Calculated properties

formula	space group	system	method	remark	result	experimental value
Ag2CO3	P21/m	(001) surface, 9.8 Å film	DFT-PBEsol	-	ionization potential 6.1 eV	-
cubic Ag	Fm$\bar{3}$m, no. 225	neutral H interstitial (H$_\text{i}$), 27-atom cell, from the pure elements	PBE+D3	doubtful: it includes the strain energy of another functional's geometry	formation energy 0.4 eV	-
rock-salt ZrN	Fm$\bar{3}$m, no. 225	(1 1 0) surface, 11.2 Å film	DFT-PBEsol	-	density of states within about 0.2 eV of the Fermi level 0.405 states/eV per atom	-
orthorhombic TiNbSi$_{4}$	F222, no. 22	(1 1 0) surface, 8.3 Å film	RPBE	-	work function 4.0 eV	-
alpha-cristobalite-like CO2	P41212	(001) surface, 4.2 Å film	B3LYP	-	calculated smallest direct gap 7.660 eV	-
wurtzite CdTe	-	-	DFT-HSE06	-	calculated band gap 1.5 eV	CdTe (P63mc): band gap 1.47 eV (film, UV-Vis absorption)
rock-salt TiN	-	(1 1 0) surface, 6.0 Å film	DFT-PBE	-	density of states within about 0.2 eV of the Fermi level 0.552 states/eV per atom	-
orthorhombic LaAsTe	Pnma, no. 62	Se substituting for As (SeAs), 12.5% Se	DFT-PBEsol	-	calculated gap between filled and empty levels 0.000 eV	-
cubic Ba$_{2}$CaMoO$_{6}$	Fm$\bar{3}$m, no. 225	(1 1 0) surface, 9.0 Å film	DFT-PBE	-	electron affinity 3.2 eV	-
InGaSb2	P3m1	-	DFT-PBEsol	doubtful	elastic constant C44 19.98 GPa; Poisson's ratio (Hill average) 0.286; Vickers hardness (empirical estimate) 3.494 GPa; longitudinal speed of sound in a polycrystal 3.700 km/s; transverse speed of sound in a polycrystal 2.024 km/s; elastic Debye temperature 212.8 K	-
tetragonal ordered MgS$_{0.5}$Se$_{0.5}$	P4/mmm, no. 123	(1 1 0) surface, 10.6 Å film	DFT-r2SCAN	-	surface energy 0.4 J/m²	-
Be2BiI	P3m1	(11-20) surface, 6.2 Å film	PET-OMat-S (machine-learned potential)	doubtful: the cells may differ in a second way, such as a distortion that only some of them made, so their differences needn't come from the stated change	surface energy -0.1 J/m²	-